Formula, Space group, Theory, Result, experimental value
1T-TaSe2, -, PBE+D3(BJ), density 8.936 g/cm³; average nearest-neighbor distance ⟨dNN⟩ 2.595 Å; lattice constant a 3.441 Å; cell length c 6.142 Å; closest interatomic contact involving tantalum 2.595 Å, "density = 8.569 g/cm³ (1T), a = 3.47, c = 6.256 Å (3 K, neutron powder diffraction)"
WNb3Se2Te6, #156, rVV10, density 7.245 g/cm³; average nearest-neighbor distance ⟨dNN⟩ 2.759 Å; lattice constant a 3.630 Å; cell length c 27.84 Å; Nb-site bond length averaged over the 6 nearest neighbours 2.798 Å, -